Computed values

crystal & symmetry & system & functional & remark & result & observed \\
\hline
niobium disilicide & - & slab model of the (0001) surface, around 13 angstroms thick, outermost niobium swapped out for hafnium & PBE & - & mean nearest-neighbour distance 2.608 Å; thickness d from the bottommost to the topmost atom 11.30 Å; minimum distance d_min from a substitution site to any atom in the rest of the slab 2.705 Å & - \\
B4P3N & Pm-3m & - & PBE & - & formation enthalpy 0.90 eV per atom & - \\
CO2 & - & (0001) film, about 8 Å thick & PBE+D3(BJ) & - & calculated Eg^dir 5.554 eV & - \\
Cd6S5Se & P-3m1, no. 164 & As substituting for S (AsS) (site 2 of 3), 1-in-15 replacement & PBE & doubtful & near-Fermi-level density of states (DOS, window half-width ≈ 0.4 eV) 0.183 states/eV per atom & - \\
HfTiN(010) & Cmmm, no. 65 & d_slab = 14.9 Å & rev-vdW-DF2 & doubtful: it includes the strain energy of another functional's geometry & γ_surf 2.92 J m-2 & - \\
In4PAs2Sb & P3m1, no. 156 & Ge substituting for P (GeP), 1-in-4 replacement & r2SCAN & - & ΔE_sub 1.01 eV & - \\
Zn5S2Te3 & Cm & neutral H interstitial, 30-atom cell & PBEsol & - & maximum atomic displacement in the host lattice 0.543 Å & - \\
nickel monohydride & - & slab model of the (001) surface, around 7 angstroms thick, outermost nickel swapped out for cobalt & AM05 & - & calculated band gap 0.00 eV & - \\
ZrSiC2 & P3m1, no. 156 & neutral Zr vacancy (VZr) (site 2 of 3), 36 atoms/cell & RPBE & doubtful & total magnetization of the cell 0.401 Bohr magnetons; largest local magnetic moment (spin contribution) 0.049 Bohr magnetons & - \\
ScInYN3 & P-3m1, no. 164 & C substituting for N (CN) (next to 6 In), 5.56% C-doped & PBE & - & lattice parameter a 3.348 Å; c-axis lattice parameter 16.26 Å; average distance from the dopant site to its 6 nearest neighbors 2.376 Å; change in average atomic volume 0.592 % & - \\
K4Ag2SbAs & Amm2 & - & PBEsol & doubtful: it includes the strain energy of another functional's geometry & formation enthalpy -0.36 eV per atom & - \\
marcasite-type ruthenium diphosphide(010) & Pnnm, no. 58 & d_slab = 11.7 Å & HSEsol & - & calculated Eg^dir 1.226 eV & - \\
Pb3SiSn4 & Cm, no. 8 & - & PET-OMat-S (machine-learned potential) & - & G_VRH 15.24 GPa; VRH Young's modulus 39.53 GPa; maximum zone-centre phonon frequency ω_max of the modelled cell 273.7 cm⁻¹; E_mix (ref. SiSn and PbSn, both Cm) 50.18 meV per atom & - \\
In2Sb2Te3Se3 & - & atomically thin sheet & MACE-MPA-0 (machine-learned potential) & - & alloy formation energy referenced to the corresponding InSbTe3 and InSbSe3 sheets 17.75 meV per atom & - \\
Ca12N4As3P & Pm, no. 6 & - & PBE & - & formation enthalpy -1.08 eV per atom & - \\
ordered Sc0.5Al0.5N(10-10) & R-3m, no. 166 & d_slab = 5.2 Å & r2SCAN & doubtful: it includes the strain energy of another functional's geometry & γ_surf 2.98 J m-2 & - \\
Sn2ZrPtS4Se4 & - & neutral antisite Sn on the Se sublattice (SnSe) (next to 2 Sn and 1 Zr) in a sheet, 36 atoms/cell & PBE & - & calculated widest DOS gap near the Fermi level EF 0.515 eV; calculated HOMO-LUMO energy gap ΔEHL 0.000 eV & - \\
r-boron nitride & - & - & LDA & - & calculated widest DOS gap near the Fermi level EF 3.921 eV; calculated HOMO-LUMO energy gap ΔEHL 3.921 eV & optical gap 5.95 eV (3-layer polytype, 8 K, micro-photoluminescence) \\
ordered Ge0.5Si2.5N4 & Pm, no. 6 & S substituting for N (SN) (site 1 of 8), 1-in-16 replacement & PBE & - & lattice parameter a 7.777 Å; b-axis lattice constant 2.949 Å; c-axis lattice parameter 7.850 Å; average distance from the dopant site to its 3 nearest neighbors 2.319 Å; change in average atomic volume 2.882 % & - \\
ordered Sn0.2Si0.8C & R3m, no. 160 & neutral C vacancy (VC) (site 4 of 5), 40-atom simulation cell, with respect to the elemental phases & PBE+D3 & doubtful: it includes the strain energy of another functional's geometry & ΔEf -0.31 eV & - \\
ZrN & P63/mmc & (10-10) surface, 8.2 Å film & WC & doubtful: it includes the strain energy of another functional's geometry & γ_surf 2.35 J m-2 & - \\
SnSi3 & Fmm2 & - & PET-OMAD-S (machine-learned potential) & - & incompressibility 66 GPa & - \\
carbon & - & substitutional P (PC) in a sheet, 1.39% P-doped & PBE & - & calculated HOMO-LUMO energy gap ΔEHL 0.000 eV & - \\
low cristobalite (silicon dioxide) & - & - & PBE & doubtful: it includes the strain energy of another functional's geometry & formation enthalpy -2.79 eV per atom & formation enthalpy -909.5 kJ/mol (α-cristobalite, 298 K) \\
Ti3VO8 & Cm & - & LDA & - & total magnetic moment per atom 0.08 μ_B/atom & - \\
HCdOCl & P63mc & (11-20) surface, 3.7 Å film & PBEsol & - & calculated band gap 3.50 eV & - \\
BaPb3(0001) & R-3m, no. 166 & d_slab = 22.9 Å & r2SCAN & - & work function 3.08 eV & - \\
rutile-type tungsten(IV) oxide(001) & - & d_slab = 6.8 Å & PBE & - & mean nearest-neighbour distance 1.942 Å; slab thickness d between the centres of the outermost atoms 5.231 Å; shortest nearest-neighbor distance 1.910 Å & - \\
GaSBr & Pmmn, no. 59 & - & HSE06@PBE & - & calculated band gap 2.22 eV & - \\
tungsten mononitride & P63mc, no. 186 & neutral O interstitial (O_i), nitrogen-rich, 36 atoms/cell & r2SCAN & doubtful: it includes the strain energy of another functional's geometry & ΔEf -1.74 eV & - \\
face-centered cubic palladium & - & - & PET-OMat-S (machine-learned potential) & - & longitudinal sound velocity vl (polycrystalline) 4.242 km s⁻¹; transverse sound velocity vt of the polycrystalline aggregate 1.772 km s⁻¹; Debye temperature (elastic) 240.2 K & longitudinal speed of sound 4540 m/s, or 4.54 km/s (fcc, 293 K), transverse speed of sound 1932 m/s, or 1.932 km/s (polycrystal, 293 K), Debye temperature 275 K (fcc, 298 K, calorimetric) \\
ordered AlAs0.5Sb0.5 & P3m1, no. 156 & - & r2SCAN & - & lattice parameter a 4.180 Å; c-axis lattice parameter 6.903 Å; crystal density 3.985 g/cc; mean nearest-neighbour distance 2.522 Å; shortest nearest-neighbor distance 2.473 Å & - \\